Computed values

With r²SCAN, we obtain for tetragonal V5CrSi2 (P-4m2, no. 115) a volume per atom of 12.6 Å^3/atom.
Calculations on orthorhombic Mg3Zr2In3 (Pmmm, no. 47) with r²SCAN yield an E_f of -0.34 eV per atom.
With r²SCAN, we obtain for RuIn3 (P42/mnm) a volume per atom of 22.5 Å^3/atom.
With r²SCAN, we obtain for orthorhombic InO(OH) (indium oxide hydroxide) (Pmn2_1, no. 31) a hydrogen 1s occupation number per atom of 0.3 and a centroid of the occupied H 1s PDOS (E_VBM = 0) of -5.47 eV.
With r²SCAN, we obtain for UIrB3 (P63/mmc) a magnetic moment of 0.31 μ_B/atom.
Calculations on cubic Cs2KAuF6 (Fm-3m, no. 225) with r²SCAN yield a fluorine 2p occupation number per atom of 5.7 and a centroid of the occupied F 2p PDOS (E_VBM = 0) of -3.01 eV.
Calculations on WCrNiIr (Pmmm) with r²SCAN yield an unscreened intraband plasma energy of 5.17 eV, a minimum unscreened plasma energy over polarizations of 4.84 eV, a lowest plasmon energy of 16.01 eV, a solar energy absorption of an opaque layer of 36 %, a visible light transmittance of a 10 nm film of 9 % and a hyperbolic bandwidth of 0.00 eV.
With r²SCAN, we obtain for trigonal SrRhV2O8 (P-3m1, no. 164) a Bader partial charge averaged over Sr sites of 1.71 e, a Bader partial charge averaged over Rh sites of 1.82 e, a Bader partial charge averaged over V sites of 2.25 e and a Bader partial charge averaged over O sites of -1.01 e.
Calculations on monoclinic Cs2Au2Se3 (C2/c, no. 15) with r2SCAN+rVV10 yield an E above hull of 10 meV per atom, an energy of cohesion of 3.24 eV per atom, a mass density of 6.44 g/cm^3 and a formation enthalpy with spin-orbit coupling of -0.755 eV per atom.
Calculations on hexagonal BaCu(CO3)F2 (P6_3/m, no. 176) with r²SCAN yield a volume per atom of 12.4 Å^3/atom. When BaCu(CO3)F2 (Pbcm) is measured, the volume is 12.48 Å³/atom (diffraction).
With r2SCAN+rVV10 shifted to the HSE06 gap, we obtain for Rb3PrTm2Te6 (C2/m) a n_∞ of 2.47, an ε_∞ of 6.09, an optical constant n at 589 nm of 2.76, a zero-frequency electronic birefringence Δn(0) of 0.157, a 589 nm birefringence of 0.284 and a direct-transition absorption onset at α = 1 × 10⁴ cm⁻¹ of 2.82 eV.
With r²SCAN, we obtain for La5Ag2Ga2 (Cmce) a lanthanum 5d occupation number per atom of 2.1, an occupied La 5d band center relative to the Fermi level of -1.38 eV, a lanthanum 4f occupation number per atom of 0.1, an occupied La 4f band center relative to the Fermi level of -1.13 eV, a silver 4d occupation number per atom of 9.7 and an occupied Ag 4d band center relative to the Fermi level of -5.12 eV.
Calculations on tetragonal VPdAsO (P4/nmm, no. 129) with r²SCAN yield a largest local spin moment inside an integration sphere of 1.75 Bohr magnetons.
Calculations on tetragonal La4Ag3Sb8 (I-42m, no. 121) with r2SCAN+rVV10 yield an unscreened intraband plasma energy of 4.23 eV, a minimum unscreened plasma energy over polarizations of 2.15 eV, a lowest plasmon energy of 13.64 eV, a solar energy absorption of an opaque layer of 48 %, a visible light transmittance of a 10 nm film of 33 % and a hyperbolic bandwidth of 0.00 eV.
With r2SCAN+rVV10, we obtain for hexagonal PtIn6Bi2 (P-62m, no. 189) a 400–700 nm absorption cross section per volume of a sphere in water in the small-particle limit of 9.9 μm²/μm³ and a 700–1350 nm absorption cross section per volume of a sphere in water in the small-particle limit of 2.6 μm²/μm³.
With r²SCAN, we obtain for orthorhombic MgPt2In (Pmm2, no. 25) a total DOS at the Fermi energy calculated with SOC of 0.26 per eV per atom.
Calculations on CaInSb (I4/mmm) with r2SCAN+rVV10 yield a total DOS at the Fermi energy calculated with SOC of 0.65 per eV per atom.
Calculations on La3RuBi (P63/mmc) with r2SCAN+rVV10 yield a total DOS at the Fermi energy calculated with SOC of 0.86 per eV per atom.
Calculations on RbCdSb (P63/mmc) with r2SCAN+rVV10 yield an electron band mass of 0.05 m_0.
With r²SCAN, we obtain for monoclinic FePt8Zn2 (C2/m, no. 12) an EFG V_zz (Fe) of -2.68 ×10²¹ V/m², a Fe-site field-gradient asymmetry parameter of 0.21, an EFG V_zz (Zn) of -2.31 ×10²¹ V/m², a Zn-site field-gradient asymmetry parameter of 0.20, a magnitude of the Zn quadrupole coupling constant of 6.82 MHz and a highest ν_NQR(Zn) of 2.03 MHz.
With r²SCAN, we obtain for monoclinic Ti8ZnC4 (C2/m, no. 12) a Bader partial charge averaged over Ti sites of 1.29 e, a Bader partial charge averaged over Zn sites of -1.24 e and a Bader partial charge averaged over C sites of -2.26 e.
Calculations on monoclinic Sr2Ga2Sn3 (C2/m, no. 12) with r²SCAN yield a L* (CIELAB colour) of 80, an a* value of 1, a CIELAB b* of -3 and a C* (CIELAB color) of 3.
Calculations on Tl2CeCu2Se4 (C2/m) with r2SCAN+rVV10 yield an electron effective mass along the b axis of 10 m_0.
Calculations on rhombohedral CaPb2I6 (R-3m, no. 166) with r2SCAN+rVV10 shifted to the HSE06 gap yield a direct-transition absorption onset at α = 1 × 10⁴ cm⁻¹ of 3.40 eV, a theoretical onset energy in excess of the band gap E_g of 0.30 eV, a direct-transition absorption onset at α = 10 × 10⁴ cm⁻¹ of 3.88 eV, a direct optical absorption coefficient α at λ = 589 nm of 0.00 per μm and a theoretical maximum power conversion efficiency of a 0.5 μm thick solar cell from direct absorption of 2.2 %.
Calculations on orthorhombic Tb3NS3 (Pnma, no. 62) with r2SCAN shifted to the HSE06 gap yield a refractive index at 589 nm for light polarized along a of 2.68, a RI at 589 nm (along b) of 2.69 and a n_c(589 nm) of 2.67.
Calculations on Ag2GaSnTe4 (Fmm2) with r2SCAN+rVV10 yield a free-carrier plasma frequency of 2.42 eV, an rms electron group velocity at E_F of 5.52 ×10⁵ m/s, a bulk resistivity × electron mean free path of 49.8 ×10⁻¹⁶ Ω m², a smallest principal plasma frequency of 0.77 eV, a maximum Drude plasma frequency of 3.96 eV and a ρ_0λ along the best axis of 19.1 ×10⁻¹⁶ Ω m².
Calculations on monoclinic Ag2MnFe2(PO4)3 (C2/c, no. 15) with r2SCAN+U yield a hydrostatic pressure coefficient of the energy gap of 7.0 meV/GPa, a theoretical volume deformation potential of the band gap a_V of -0.88 eV, a theoretical volume deformation potential of the minimum direct band gap of -0.88 eV, a log-log slope of magnetic moment versus volume of 0.05 and a bulk modulus of elasticity of 127 GPa.
With r²SCAN, we obtain for orthorhombic RbZnPuF6 (Imma, no. 74) a magnetic moment of 0.56 μ_B/atom.
With r2SCAN+rVV10 shifted to the HSE06 gap, we obtain for monoclinic KTlGa2I4 (P2/m, no. 10) a refractive index at 589 nm approximately along c* of 2.57, a refractive index n at 6° from [100] (λ = 589 nm) of 2.59 and a RI at 589 nm (along b) of 2.59.
With r²SCAN, we obtain for rhombohedral Ca2Cu15Al2 (R-3m, no. 166) a d_NN(Cu–Cu) of 2.44 angstrom, a d_NN(Al–Al) of 2.58 angstrom and a shortest Ca–Cu bond length of 3.03 angstrom.
With r²SCAN, we obtain for monoclinic YPt8P2 (C2/m, no. 12) a volume per atom of 16.2 Å^3/atom.
Calculations on trigonal La2Pd3PtIn2 (P3m1, no. 156) with r²SCAN yield an unscreened intraband plasma energy of 4.45 eV, a minimum unscreened plasma energy over polarizations of 3.02 eV, a lowest plasmon energy of 11.55 eV, a −ε′/ε″ (633 nm) of 0.54, a solar energy absorption of an opaque layer of 39 % and a visible light transmittance of a 10 nm film of 48 %.